DFT results

Li2Mg2In [R-3m] | r²SCAN | width of the hyperbolic range of photon energy 0.00 eV | chroma C* 7 | lightness L* 86 | redness a* -4 | yellowness b* -6 | least plasma energy over polarisations 4.78 eV
SrAgO2 [Cmcm, #63] | r2SCAN+rVV10 | volume 16 Å³ per atom
AgTaNbS4 [P3m1] | r2SCAN+rVV10 | least plasma energy over polarisations 0.39 eV | share of sunlight that a flat surface absorbs 67 % | plasmonic quality −ε1/ε2 at 633 nm 0.00 | reflectance at 633 nm 30 %
InSnP [P3m1] | PBEsol, quasi-harmonic to first order | mean linear thermal expansion at 300 K by PBEsol 5.1 10⁻⁶/K | mean linear thermal expansion from 300 to 1000 K by PBEsol 5.7 10⁻⁶/K | mean Grüneisen parameter at 300 K by PBEsol 0.60
Li2PbBi [Fm-3m, #225] | r2SCAN, from the optical spectrum | plasma energy of the free electrons 8.45 eV
PbNbSe2 [P-6m2, #187] | linear response in PBEsol | electron-phonon coupling λ 0.60
ZnAs [Pbca] | r2SCANh | volume 19 Å³ per atom; vs experiment: volume 19.46 Å³/atom (100 K, diffraction)
Zn2Al3Sb3Te2 [C2, #5] | HSE06 | calculated band gap 2.1 eV
SrTl2Sn [P4/mmm, #123] | r²SCAN | density 8.56 g/cm³ | energy above competing phases 64 meV/atom | cohesive energy 2.64 eV/atom | states at Fermi level 0.54 per eV per atom
LuThP2 [P4/mmm] | r²SCAN | density 8.28 g/cm³ | cohesive energy 5.98 eV/atom | states at Fermi level 0.322 per eV per atom
BiTeI (bismuth telluroiodide) [P3m1, #156] | HSE06+D3 | formation energy -0.4 eV per atom; vs experiment: formation enthalpy -82.58 kJ/mol (298 K, EMF data of Aliev and Babanly 2008)
TiNiB [Cmcm, #63] | r²SCAN | spin polarisation of the current, negative for the minority spin 0.0 %
VOBr [P4/mmm], double counting: following, kelvin: 600 | PBEsol+DMFT at 600 K | magnetic ions' share of the states at the poorer edge of the gap by DMFT, taken as 0 if there is no gap or a wide band sets it 0.0 %
cubic perovskite cesium tin fluoride | r2SCAN+rVV10 with independent particles and HSE06's gap, where absorption reaches 1 per μm | photon energy at which absorption reaches 1 per μm 2.21 eV
stibnite (antimony trisulfide) [Pnma, #62] | HSE06 | calculated band gap 1.7 eV; vs experiment: band gap 1.7 eV (orthorhombic stibnite, single crystal, optical absorption)
BaZn13 [Fm-3c] | r²SCAN | formation energy -0.2 eV per atom
CsSnCl3 (cesium tin chloride) [Cmc21, #36] | HSE06 | calculated band gap 4.7 eV; vs experiment: CsSnCl3 (phase not stated): optical gap 2.88 eV (optical transmission)
RbZn2Cl5 [P31m, #157] | r²SCAN | density 2.97 g/cm³ | energy above competing phases 5 meV/atom | cohesive energy 2.89 eV/atom
RbLiPb2Te3 [P-6m2, #187] | r2SCAN+rVV10 | volume 35 Å³ per atom
BaMgTe2 [Pmc21, #26] | r2SCAN+rVV10 | volume 42 Å³ per atom
RbBa2LuSi2O8 [C2/c, #15] | r2SCAN, at 300 K with vibrations | volume at 300 K with vibrations by r2SCAN 15.66 Å³ per atom
LiSn2 [P4/mmm, #123] | r²SCAN | width of the hyperbolic range of photon energy 0.00 eV | chroma C* 1 | lightness L* 96 | redness a* 0.00 | yellowness b* 1 | least plasma energy over polarisations 8.40 eV
BeICl [C2/c, #15], temperature: 300, bands: hse06, doping: 19 | Boltzmann transport at a constant relaxation time (r2SCAN's bands fitted to HSE06's, with spin-orbit coupling) | Seebeck coefficient with 10¹⁹ holes per cm³ at 300 K from the bands alone 318 μV/K | conductivity mass with 10¹⁹ holes per cm³ at 300 K 1.18 mₑ | complexity factor with 10¹⁹ holes per cm³ at 300 K 1.0 | peak power factor with holes at 300 K for 10 fs 5.6 μW/(cm K²) | peak power factor with holes at 300 K for 10 fs along the best axis 8.9 μW/(cm K²) | ratio of the best axis's peak power factor with holes at 300 K to the worst axis's at that doping 1000
PX-phase lead titanate | HSE06 | magnetic moment 0.0 μB per atom
PdGeS [Pca21, #29] | r2SCAN+rVV10 (remark: without LO-TO splitting) | highest zone-center phonon 357 cm⁻¹
RhTe2 [Pnnm] | r2SCAN+rVV10 | formation energy -0.4 eV per atom
NaReP2 [P63/mmc] | r2SCAN+rVV10 with independent particles and G0W0's gap | electronic permittivity by independent particles 13.17 | spread of the onset of absorption between polarisations 0.54 eV | limiting solar efficiency of a film 500 nm thick 29.5 % | absorption coefficient at 1064 nm 0.00 per μm
Li2Mo3Ir15 [Cmcm, #63] | PBEsol | volume 14 Å³ per atom
AgZn2InS4 [Pmn21, #31] | r²SCAN | magnetic moment 0.0 μB per atom
AuSiSb [R3m, #160] | G0W0 with spin-orbit coupling | calculated band gap 1.0 eV
Li6CuSi2 [P3m1, #156] | r²SCAN | volume 14 Å³ per atom
La4Ge3 [I-43d, #220] | PBEsol, Reuss's bound at 300 K | Reuss bulk modulus at 300 K by PBEsol 52.2 GPa